DFT results

At the LAK level, PtSe$_{4}$W [Pmn2$_{1}$] shows a calculated band gap of 0.0 eV.
According to HSE03, a sheet of HfZrS2Se2 (-2% biaxial strain in its plane) has a calculated band gap of 0.9 eV.
According to r²SCAN+D3(BJ), Hg4SeTe3 [R3m] (+1% uniaxial strain along [0001], other dimensions held) has a calculated band gap of 0.0 eV.
At the HSE03 level, GeInSSc [P3m1] shows a calculated band gap of 0.0 eV.
At the HSE06@PBE level, Ga$_{3}$NO$_{3}$ [R-3m] (uniaxial [11-20] strain of -1%) shows a calculated band gap of 3.1 eV.
At the HSE06@PBE level, Ca$_{2}$F$_{2}$O [Cmmm] shows a calculated band gap of 4.8 eV.
According to r²SCAN+D3(BJ), GaInNSb [R3m] (+2.4% (0001) biaxial strain) has a calculated band gap of 0.0 eV.
According to LDA, HfO$_{8}$Ti$_{2}$Zr [P-4m2] has a calculated band gap of 2.3 eV.
According to HSE06@PBE, AlAs$_{2}$Ga$_{2}$P [C2] (+1.5% (001) biaxial strain) has a calculated band gap of 1.9 eV.
Measurements on ClFPb (P4/nmm) find a band gap of 5.2 eV (single crystal, reflection spectroscopy). According to HSE06@PBE, matlockite (ClFPb) [P4/nmm] has a calculated band gap of 4.4 eV.
At the r²SCAN level, NbO$_{4}$Ti [Cmmm] (+3% (001) biaxial strain) shows a calculated band gap of 0.0 eV.
At the PBEsol level, PtTi [Pmma] (same cell size and shape as TiAu) shows a calculated band gap of 0.0 eV.
In experiments on MoSSe (P3m1), the optical gap is 1.78 eV (film, 1 layer, 0 K, photoluminescence of the neutral exciton). According to LDA, MoSSe [P-6m2] (+3% biaxial strain in the (0001) plane) (remark: doubtful: the gap is so narrow that the bands may be crossed or inverted) has a calculated band gap of 0.1 eV.
According to r²SCAN, BGe$_{2}$Ta [R3m] has a calculated band gap of 0.0 eV.
As measured, unstrained NiSi (Pnma) has a band gap of 0 eV (metallic, no gap). At the PBE level, orthorhombic NiSi [Pnma] (uniaxial [001] strain of +2%) shows a calculated band gap of 0.0 eV.
At the r²SCAN level, phenacite-type Ge$_{3}$N$_{4}$ (uniaxial [1-100] strain of +3.6%) shows a calculated band gap of 2.4 eV.